Within r²SCAN + spin-orbit coupling, C6H2N14O4 (P2_1/c, #14) is found to have a r2SCAN gap with the coupling of 2.51 eV.
Within r²SCAN + spin-orbit coupling, C16H11AgF2N3O2P (P-1, #2) is found to have a r2SCAN gap with the coupling of 1.54 eV.
brannerite-type ZnV2O6 (C2/m) was studied in r²SCAN + spin-orbit coupling, where its r2SCAN gap with the coupling equals 2.62 eV. As measured, ZnV2O6 (C2/m) has a band gap of 2.09 eV (powder, diffuse reflectance).
elpasolite K2NaScF6 was studied in r²SCAN + spin-orbit coupling, where its r2SCAN gap with the coupling equals 7.90 eV.
witherite (BaCO3) (Pnma) was studied in r²SCAN + spin-orbit coupling, where its r2SCAN gap with the coupling equals 5.00 eV.
CsRbP3 (Fmmm) was studied in r²SCAN + spin-orbit coupling, where its r2SCAN gap with the coupling equals 1.02 eV.
C3H10Br3HgN (P2_1/c, #14) was studied in r²SCAN + spin-orbit coupling, where its r2SCAN gap with the coupling equals 3.00 eV.
Within r²SCAN + spin-orbit coupling, LiSr2BiO (P4/mmm, #123) is found to have a r2SCAN gap with the coupling of 0.00 eV.
Within r²SCAN + spin-orbit coupling, BaCN2 (barium cyanamide) (Pnma, #62) is found to have a r2SCAN gap with the coupling of 3.61 eV.
Within r²SCAN + spin-orbit coupling, CoTaO4 (C2/m, #12) is found to have a r2SCAN gap with the coupling of 1.18 eV.
C14H10N2Se (C2/c, #15) was studied in r²SCAN + spin-orbit coupling, where its r2SCAN gap with the coupling equals 2.91 eV.
Within r²SCAN + spin-orbit coupling, Lu2TiO5 (Pnma) is found to have a r2SCAN gap with the coupling of 3.58 eV.